## Cs4Cu4Fe3S8 (I222)
DFT (r2SCAN) results
ρ_calc: 4.58 g/cc
energy relative to the most stable decomposition products: 8 meV atom⁻¹
cohesive energy E_c: 3.82 eV atom⁻¹

## lithium ozonide (P4_2/ncm)
DFT (r2SCAN) results
enthalpy of formation: -0.59 eV atom⁻¹

## KLaMn2O6 (P4/mmm)
DFT (r2SCAN) results
enthalpy of formation: -2.48 eV atom⁻¹

## LiGaSe2 (Pna21), gap: HSE06, wavelength: 589, thickness: 500
an independent-particle absorption spectrum (r2SCAN+rVV10, shifted to HSE06's gap) results
calculated absorption onset relative to the band gap: 0.08 eV
polarization-dependent absorption edge shift: 0.20 eV
linear absorption coefficient at a wavelength of 589 nm: 0.00 per μm
photovoltaic efficiency limit for an absorber thickness of 500 nm: 2.1 %
589 nm refractive index: 2.45
birefringence Δn at 589 nm: 0.028

## NaCaBi (F-43m)
hybrid DFT (HSE06) results
calculated direct band gap: 1.64 eV
calculated fundamental gap including spin–orbit effects: 1.16 eV

## KAl(CO3)2 (R-3)
DFT (PBEsol) results
fully quasi-harmonic average linear thermal expansivity at room temperature using the PBEsol functional: 13.7 ppm/°C
PBEsol percentage of the other modes' thermal expansion cancelled at room temperature by phonons that stiffen on expansion: 1 %

## Y2Rh3Ga (R-3m)
DFT (r2SCAN) results
ρ_calc: 8.68 g/cc
cohesive energy E_c: 5.47 eV atom⁻¹
N(E_F): 0.45 per eV per atom

## Na3MgNi4O8 (C2/m)
DFT (r2SCAN) results
atomic volume: 9.5 Å^3/atom

## RbLuO2 (R-3m)
hybrid DFT (HSE06) results
calculated electronic band gap: 5.04 eV

## monocalcium aluminate (P2/c)
DFT (r2SCAN) results
calculated direct band gap: 5.35 eV

## Th3Co4Si4 (Immm)
DFT (PBE) results
total magnetic moment per atom: 0.05 μ_B/atom

## lanthanum monoiodide (P-6m2)
r2SCAN+rVV10 results
total magnetic moment per atom: 0.00 μ_B/atom

## ordered K0.5Na0.5ZnSb (P-3m1)
hybrid DFT (HSE06) results
calculated electronic band gap: 1.43 eV

## MgCoF6 (P2_1/c)
r2SCAN+U results
enthalpy of formation: -2.53 eV atom⁻¹

## SrEuSn2O6 (Cmmm)
DFT (r2SCAN) results
remark: the magnetic order is undecided
largest site-resolved magnetic moment: 6.69 μB
magnetization: 0.60 T
absolute spin polarisation at the Fermi level: 92 %
energy by which FM order is favored over the best competing order: 1 meV per magnetic atom

## Cs4BiSbCl12 (R-3m), gap: HSE06
the Bethe-Salpeter equation (on r2SCAN's bands) results
BSE binding energy of the lowest singlet exciton: 0.464 eV
splitting between the lowest singlet and the lowest bright exciton: 0.000 meV
energy of the first non-dark singlet exciton relative to the lowest singlet: 0.000 meV
total oscillator strength f_tot of the first bright exciton: 0.29 per nm³
oscillator strength of the first bright exciton along its strongest polarization direction: 0.4 per nm³
singlet–triplet energy gap ΔE_ST: 5.1 meV

## Fe2CoPd (Fm-3m)
DFT (PBE) results
enthalpy of formation: 0.09 eV atom⁻¹

## KCr3(SO4)2(OH)6 (R-3m)
r2SCAN+U results
enthalpy of formation: -1.76 eV atom⁻¹

## MnFeGe (P-3m1)
DFT (r2SCAN) results
B_0: 96 GPa

## Na2CrF4 (P2_1/c)
a learned potential, Reuss's bound at 300 K, on a structure that the potential relaxed and DFT didn't results
Reuss bulk modulus at room temperature from a machine-learning interatomic potential: 44.1 GPa

## Tl2Hg3Ge2Te8 (C2)
hybrid DFT (HSE06) results
calculated direct band gap: 1.36 eV

## vacancy-ordered double perovskite cesium hexabromopalladate(IV) (Fm-3m)
DD-RSH-CAM results
bandgap calculated with the DD-RSH-CAM functional: 2.79 eV
observed: band gap 1.58 eV (single crystal, diffuse reflectance)

## SrThF6 (I4_1/a)
r2SCAN+rVV10 results
ρ_calc: 5.69 g/cc
cohesive energy E_c: 5.91 eV atom⁻¹

## LiBaP (P6_3/mmc)
r2SCANh results
total magnetic moment per atom: 0.00 μ_B/atom

## Dy2PdPt3In2 (R3m)
DFT (PBE) results
atomic volume: 19.7 Å^3/atom

## ThCoC2 (Amm2)
DFT (r2SCAN) results
total magnetic moment per atom: 0.00 μ_B/atom

## CsCuBr2 (I-42d)
hybrid DFT (HSE06) results
calculated electronic band gap: 2.78 eV

## CdI2-type germanium diiodide (P-3m1)
hybrid DFT (HSE06) results
calculated electronic band gap: 2.58 eV
observed: band gap 2.59 eV (optical measurement)

## Ra3BiO3Br3 (Pnma)
r2SCAN+rVV10 results
ρ_calc: 6.64 g/cc
energy relative to the most stable decomposition products: -37 meV atom⁻¹
cohesive energy E_c: 4.47 eV atom⁻¹

## Heusler ScAu2Al
DFT (r2SCAN) results
G: 22 GPa
Young's modulus (Y): 64 GPa

## LiVO2 (I41/amd)
r2SCAN+U results
ρ_calc: 4.18 g/cc
energy relative to the most stable decomposition products: -41 meV atom⁻¹
observed: LiVO2 (R-3m): density 4.4 g/cm³

## BeAl2S4 (I-42m)
DFT (PBE) results
atomic volume: 19.5 Å^3/atom